DFT results

With revPBE, we obtain for Fe3Co2Mn (space group P-3m1) (+0.5% biaxial strain in the (0001) plane) a DOS within ~0.2 eV of EF of 0.860 states/eV per atom, an electron spin polarization in an energy window around EF of 40.03 % and a largest single-site spin moment (m_max) of 2.606 μB.

With GGA-PBE, we obtain for TaNb2WCo8 (space group #160) (spins ferromagnetic) a DOS within ~0.4 eV of EF of 1.566 states/eV per atom, an electron spin polarization in an energy window around EF of -7.77 % and a largest single-site spin moment (m_max) of 0.413 μB.

With MACE-MPA-0 (machine-learned potential), we obtain for Hf3SiNb2N6 (space group #164) a G_VRH of 93.21 GPa, an isotropic Young's modulus in the Voigt–Reuss–Hill (VRH) scheme of 248.3 GPa, an elastic stiffness coefficient c11 of 332.5 GPa, an elastic stiffness coefficient c12 of 181.4 GPa, an elastic stiffness coefficient c13 of 202.5 GPa and an elastic stiffness coefficient c33 of 396.8 GPa.

Calculations on CdZnSn2O6 (space group #146) with GGA-PBEsol yield a bulk modulus K of 148 GPa.

Calculations on Cd5ZnS6 (space group R3) (-1% biaxial strain in the (0001) plane) with PBE0@PBE yield a computed VBM–CBM gap of 2.95 eV.

With GGA-PBE, we obtain for NaYC2O6 (space group #5) (+1.6% uniaxial strain along [100]) a V/N of 12.6 Å3/atom.

Calculations on TiRu2IrO8 (space group #10) with SevenNet-0 (machine-learned potential) yield a V/N of 10.8 Å3/atom.

Experiment gives AgCrS2 (R3m) a volume of 17.93 Å³/atom (4 K, diffraction). With GGA-PBEsol, we obtain for AgCrS2 (space group R3m) (spins alternating (10-11) planes) a V/N of 17.1 Å3/atom.

With CHGNet 0.3.0 (machine-learned potential), we obtain for Ruddlesden–Popper KLaTiO4 (-1% biaxial strain in the (001) plane) a strain energy Es of 1.419 meV per atom and a mean in-plane stress σ∥ (positive = tensile) of -1.475 GPa.

With PW91, we obtain for Be12Ni (space group I4/mmm) (remark: doubtful; without LO-TO splitting) an ω_max(Γ) of 959 1/cm.

Calculations on SnPtS2Se2 (space group #6) (+4.5% biaxial strain in the (001) plane) with PET-OMAD-S+D3(BJ) (machine-learned potential) yield a V/N of 20.0 Å3/atom.

Calculations on Cr3Co9O16 (space group C222) with r²SCAN yield a largest single-site spin moment (m_max) of 2.750 μB.